First-principles data

## MnZnTe2 (P-4m2)
MACE-MPA-0 (machine-learned potential) results
formation energy: -0.32 eV per atom

## NaIO2F2 (Cmcm)
LAK results
remark: doubtful: it includes the strain energy of another functional's geometry
formation energy: -1.66 eV per atom
lab value: formation enthalpy -848.7 kJ/mol (298 K, solution calorimetry)